Computed values

Mg2AuAg (Fm-3m, #225), -1.5% biaxial strain in the (111) plane by DFT-LDA -> a 6.396 Å, ρ 8.976 g/cm3, average nearest-neighbor distance 2.754 Å, distance from magnesium to the closest atom in its first coordination shell 2.754 Å, distance from Mg to its farthest first-shell neighbor 2.817 Å, strain along the (111) plane normal 0.986 %
NbMo3N4 (P-6m2, #187), +2% biaxial strain in the (10-10) plane by PET-OMat-S (machine-learned potential) -> cell volume per atom 10.6 Å³ per atom
PbVO3 (P4mm, #99), spins alternating (110) planes by PBE+D3(BJ) -> cell volume per atom 13.6 Å³ per atom; vs observed: PbVO3 (P4mm): volume 13.45 Å³/atom (90 K, diffraction)
Na3Pb2 (C2/m, #12), +1.5% shear strain between [001] and [010] by DFT (PBE) (remark: doubtful) -> density of electronic states g(E) within roughly 0.2 eV on either side of the Fermi level 0.295 states/eV per atom
Y2BiO2 (I4/mmm, #139), +1.5% biaxial strain in the (001) plane by r2SCAN meta-GGA -> cell volume per atom 20.6 Å³ per atom
ordered PtS0.75SeTe0.25 (Pm, #6), +1% biaxial strain in the (001) plane by rev-vdW-DF2 -> distance from Te to its farthest first-shell neighbor 3.313 Å, strain along the (001) plane normal -0.957 %
CsCaI3 (Pnma), on the lattice of RbCaI3 by DFT (PBEsol) -> directional harmonic mean hole mass ⟨1/m_h*⟩⁻¹ 0.766 m0
nickel phosphorus trisulfide (C2/m, #12) by r²SCAN0 -> calculated VBM–CBM gap 4.08 eV; vs observed: optical gap 1.6 eV (monoclinic)